compound; space group; case; measured; method; remark; result
K2Ag2TiS4; C222; neutral Ag-on-Ti antisite, 36-atom cell, from the pure elements; -; r2SCAN; -; formation energy 7.0 eV
PtGe2(311) surface; Fm-3m, #225; film thickness 9.0 Å; -; r2SCAN; -; surface energy 0.9 J/m2
GaIn2Sb3; P3m1, #156; neutral In(Sb) (site 4 of 6), 36 atoms per supercell; -; r2SCAN; -; "average outward displacement of the defect's nearest neighbors -0.028 angstrom; displacement d_max of the most displaced host atom 0.077 angstrom"
Zn2Ag3Mg3(100) surface; Immm, #71; film thickness 8.3 Å; -; HSE06; doubtful: it includes the strain energy of another functional's geometry; surface energy 1.0 J/m2
AuPtCa2(010) surface; Amm2, #38; film thickness 5.8 Å; -; HSE06; -; work function 3.1 eV
HgAsP; P3m1; (11-20) surface, 10.5 Å film; -; HISS; doubtful: it includes the strain energy of another functional's geometry; surface energy 0.5 J/m2
Al3BP2As2; R3m; neutral B vacancy, 32-atom cell; -; DD-r2SCANH; doubtful; "total spin moment per cell 0.496 μB; largest atomic spin magnetic moment 0.061 μB"
ordered Pb4SnS2.5Se2.5; P-1, #2; In(Sn), 1/4 substitution; -; GAM; doubtful: the moment doesn't fit the electron count, so bands are partly filled on this k-mesh; "total spin moment per cell 0.645 μB; largest atomic spin magnetic moment 0.162 μB"
Ta2Sr2O7; C2/m, #12; -; -; vdW-DF3-opt1; doubtful; reciprocal of the direction-averaged inverse hole effective mass 1.722 m₀
TiNb2Ta4C7; Cm, #8; neutral Ta(Nb) (site 2 of 2), 42 atoms per supercell; -; r2SCAN; doubtful; N(E) within ~0.4 eV of E_F 0.326 states/eV per atom
TiCl2; R3m; sheet, 3 layers; -; r2SCAN+rVV10; -; electron band mass 1.40 m₀
NiPdScMg; F-43m, #216; neutral Sc(Mg), 32-atom supercell, referenced to the pure elements; -; LDA; doubtful: it includes the strain energy of another functional's geometry; formation energy -0.5 eV
In4AgLa5(110) surface; P4/mmm, #123; film thickness 5.2 Å; -; r2SCAN; -; surface energy 0.8 J/m2
InRu4Nb3; R-3m, #166; Nb-site vanadium (8-fold site), 1/12 substitution; -; r2SCAN; -; "unit cell dimension a 4.467 angstrom; unit-cell parameter c 21.95 angstrom; mean dopant-site bond length (CN = 8) 2.721 angstrom; relative change in volume per atom -0.518 %"
D024 Pt3Ti; P63/mmc, #194; Bi(Ti) (site 2 of 2), 1/12 substitution; -; TM; -; N(E) within ~0.4 eV of E_F 0.553 states/eV per atom
Rb5H3Cl2(010) surface; C2/m, #12; film thickness 8.7 Å; -; r2SCAN; doubtful: the cells may differ in a second way, such as a distortion that only some of them made, so their differences needn't come from the stated change; ionization potential (IP) 3.7 eV
In2Au3Pd6Sb(001) surface; Immm, #71; film thickness 19.3 Å; -; PBEsol; -; work function 4.9 eV
TaO2(001) surface; P21/c, #14; film thickness 7.6 Å; TaO2 (P42/mnm): band gap = 0.3 eV (film, spectroscopic ellipsometry); HSE06; -; computed electronic band gap 0.0 eV
Nb2O3(0001) surface; R-3, #148; film thickness 9.6 Å; -; vdW-DF3-opt2; doubtful: it includes the strain energy of another functional's geometry; surface energy 1.9 J/m2
orthorhombic CuGeO3; Pmma; Pd substituting for Ge, 25% Pd; -; r2SCAN+rVV10; not the ground state; "unit cell dimension a 7.900 angstrom; lattice parameter b 2.947 angstrom; unit-cell parameter c 4.885 angstrom; relative change in volume per atom -2.790 %"
Ti2V3C4; C2/m; (001) surface, 19.0 Å film; -; PET-OMAD-S (machine-learned potential); -; surface energy 2.1 J/m2
TiScSr2O6; Fm-3m, #225; -; -; HSE06; -; atomic volume 13 Å^3/atom
Cr2Sc2CSi2(100) surface; C2/m, #12; film thickness 12.7 Å; -; PBEsol; doubtful; largest atomic spin magnetic moment 2.064 μB
Bi2MnSe4; I41/amd, #141; neutral Se(Bi), 28-atom supercell, referenced to the pure elements; -; PBEsol; -; formation energy 2.0 eV